First-principles data

With HSE06, we obtain for the (100) facet of Na₂MgSnSe₄ (space group I4̄) (6.9 Å film) an electron affinity of 3.64 eV.

With PBEsol, we obtain for the (100) facet of ScSeS (space group P2₁) (14.7 Å film) (remark: doubtful: the cells may differ in a second way, such as a distortion that only some of them made, so their differences needn't come from the stated change) an electron affinity of 4.04 eV.

With vdW-DF3-opt2, we obtain for a free-standing 2D crystal of MgAu₂F₈ (space group C2/m) (1 layer) an electron affinity of 6.28 eV.

With HSE06+D3, we obtain for a free-standing 2D crystal of cadmium(II) iodide (CdI₂) (space group P3̄m1) (1 layer) an electron affinity of 3.54 eV.

With r2SCAN+D3(BJ), we obtain for a free-standing 2D crystal of ZrSnS₄ (space group P2₁/m) (2 layers) an electron affinity of 5.39 eV.

With r2SCAN, we obtain for the (001) surface of EuVO4 (space group I41/a) (11.3 Å film) an electron affinity of 7.03 eV.

With PBEsol+D3, we obtain for the (100) facet of In₄GaP₄As (space group I4̄m2) (8.2 Å film) an electron affinity of 3.92 eV.

Calculations on the (100) facet of barium zinc oxysulfide (BaZnOS) (space group Pca2₁) (12.5 Å film) with r2SCAN yield an electron affinity of 1.97 eV.

With optPBE-vdW, we obtain for the (100) facet of CdZn₄O₅ (space group I4̄) (11.0 Å film) an electron affinity of 5.34 eV.

Calculations on the (010) facet of CsRbHOCl (space group Cm) (10.8 Å film) with HSE06 yield an electron affinity of 1.66 eV.

Measurements on SnSe (orthorhombic (GeS-type, Pnma)) find an electron affinity of 4.03 eV ((100) face, photoemission plus optical absorption). With PBEsol, we obtain for the (110) facet of rocksalt tin monoselenide (8.4 Å film) an electron affinity of 3.95 eV.

Calculations on the (112̄0) facet of potassium metathioborate (KBS₂) (space group R3̄c) (7.8 Å film) with PBEsol yield an electron affinity of 1.62 eV.

Calculations on the (112̄0) facet of SrPtWO₆ (space group P312) (5.2 Å film) with PBEsol (remark: doubtful: a missing or small moment may come from starting with too little spin, or none) yield an electron affinity of 5.84 eV.

Calculations on the (100) facet of Ga₄AlSb₅ (space group I4̄m2) (8.7 Å film) with HISS yield an electron affinity of 3.83 eV.

With BLYP, we obtain for the (112̄0) facet of ULa₂O₆ (space group P3̄m1) (5.9 Å film) an electron affinity of 3.74 eV.

With LDA, we obtain for the (010) facet of Cu₂ZnSiS₃Te (space group Cm) (3.8 Å film) an electron affinity of 3.72 eV.

With PBEsol, we obtain for the (11-20) surface of Cd4ZnSe2Te3 (space group R3m) (8.8 Å film) an electron affinity of 4.04 eV.

With HISS, we obtain for a free-standing 2D crystal of HfTiS₄ (space group C2/m) (2 layers) an electron affinity of 5.43 eV.

With PBEsol, we obtain for the (112̄0) facet of Ga₂Al₂N₃P (space group R3m) (6.5 Å film) an electron affinity of 3.91 eV.

With r2SCAN, we obtain for the (100) facet of RbNaS (space group P4/nmm) (11.6 Å film) an electron affinity of 1.41 eV.

With HSE06, we obtain for the (11-20) surface of ScCuSe2 (space group P3m1) (7.8 Å film) an electron affinity of 3.41 eV.

With LDA, we obtain for the (110) facet of CaSbO₄ (space group P1̄) (11.4 Å film) an electron affinity of 4.04 eV.

Calculations on the (010) facet of Rb₂NaMnO₄ (space group P2₁/m) (11.9 Å film) with HSE06 yield an electron affinity of 1.81 eV.

Calculations on the (100) facet of NaO₂Cl (space group C2/c) (5.8 Å film) with r2SCAN+rVV10 yield an electron affinity of 2.04 eV.